Simulation summary

formula, symmetry, system, experiment, theory, remark, result
orthorhombic Al5Ni3CoRu, "Amm2, #38", uniaxially strained by +3% along [010], -, DFT-PBE, -, lattice constant a 2.933 Å; lattice constant b 4.197 Å; lattice constant c 20.38 Å; density 6.236 g/cm³; mean distance to the nearest neighbour 2.495 Å; shortest distance from Ni to its first shell of neighbours 2.483 Å
trigonal CrMo2Hf3N6, "P3m1, #156", uniaxially strained by -2% along [11-20], -, DFT-PBEsol, not the ground state, net moment 0.15 μB per atom
trigonal AlWN2, "P3m1, #156", -, -, MACE-MPA-0 (machine-learned potential), -, bulk modulus 229 GPa
rhombohedral Al4NiRhRu2, "R-3m, #166", -, -, DFT-PBEsol, -, density 7.620 g/cm³; mean distance to the nearest neighbour 2.526 Å; lattice constant a 4.174 Å; lattice constant c 20.44 Å; mean distance from the Rh site to its 8 nearest neighbours 2.561 Å
orthorhombic GeSi2O6, "C222, #21", uniaxially strained by +3% along [001], -, DFT-PBEsol, -, lattice constant a 5.087 Å; lattice constant b 8.909 Å; lattice constant c 5.837 Å; density 2.822 g/cm³; mean distance to the nearest neighbour 1.633 Å; shortest distance from O to its first shell of neighbours 1.617 Å
trigonal Cd3MgS2Se2, "P3m1, #156", -, -, DFT (LDA), -, hole mass (harmonic mean over directions) 0.292 m_e
orthorhombic Cd4SSeTe2, "Pmm2, #25", -, -, DFT-PBEsol, doubtful, density of states within about 0.2 eV of the Fermi level 0.246 states/eV per atom
tetragonal Cd3STe2, "I-4m2, #119", (100) in-plane biaxial strain of +2%, -, DFT-r2SCAN, -, volume 32.4 Å³ per atom
PbGe3, P3m1, -, -, PET-OMat-S (machine-learned potential), -, elastic constant C44 21.00 GPa
trigonal Zn2Cd4S3Se3, "P3m1, #156", -, -, DFT-PBEsol, -, lowest optical phonon at the zone centre (negative if imaginary) 24.02 cm⁻¹
rhombohedral Li2ClBr, "R-3m, #166", +0.75% [1-100]/[0001] shear strain, -, TASK, -, computed band gap 8.05 eV
Sc2Ga2P2SbAs, Pmm2, -, -, SevenNet-0 (machine-learned potential), doubtful: it relaxed to a cell whose proportions differ from the given one's by over 8%, volume 26.1 Å³ per atom
γ-CuI, F-43m, -, "C44 = 18.2 GPa (sphalerite), longitudinal speed of sound = 2.797 km/s (zincblende, single crystal, 300 K, Hill average of single-crystal constants, ultrasonic pulse), Debye temperature = 168 K (polycrystal, calorimetric, adiabatic calorimetry from 5 K)", DFT (LDA), -, elastic constant C44 20.31 GPa; Poisson's ratio (Hill average) 0.396; longitudinal speed of sound in a polycrystal 3.586 km/s; transverse speed of sound in a polycrystal 1.488 km/s; elastic Debye temperature 170.7 K
trigonal Hg3STe2, "P-3m1, #164", -, -, DFT-PBEsol, -, energy of formation -0.04 eV per atom
orthorhombic SnIn3Au2Pd2, "Amm2, #38", uniaxially strained by +2.4% along [001], -, MACE-MPA-0 (machine-learned potential), -, volume 20.6 Å³ per atom
trigonal Al2InP3, "P3m1, #156", -, -, DFT-PBEsol, -, bulk modulus 79 GPa
trigonal ScInN2, "P3m1, #156", "P3m1-ordered, unlike-pair fraction 12%", -, PET-MAD-S 1.6 (machine-learned potential), -, energy of formation -1.05 eV per atom
monoclinic TiGeSi, "C2/c, #15", (001) in-plane biaxial strain of +1.6%, -, WC, -, density of states within about 0.2 eV of the Fermi level 0.357 states/eV per atom
GeSi5, Imm2, +3% uniaxial strain along [001], -, GFN1-xTB (tight binding), -, "energy relative to the unstrained cell 5.489 meV/atom; uniaxial stress, positive in tension 2.679 GPa"
GaInS2, -, ultrathin sheet, -, HSE03, -, computed smallest direct gap 2.978 eV
hexagonal Mo2VC3, "P-6m2, #187", -, -, DFT-PBE, -, density 7.668 g/cm³; mean distance to the nearest neighbour 2.163 Å; lattice constant a 2.896 Å; lattice constant c 16.63 Å; mean distance from the V site to its 6 nearest neighbours 2.145 Å
monoclinic InAlSc4N6, "Pm, #6", -, -, DFT-r2SCAN, -, computed band gap 1.28 eV
tetragonal NiFe2Co2, "I4mm, #107", -, -, PET-OMat-S (machine-learned potential), -, energy of formation 0.01 eV per atom
tetragonal perovskite VPbO3, -, (001) in-plane biaxial strain of +0.75%, "unstrained VPbO3 (P4mm): volume = 13.49 Å³/atom (293 K, diffraction)", DFT-PBEsol, -, volume 13.2 Å³ per atom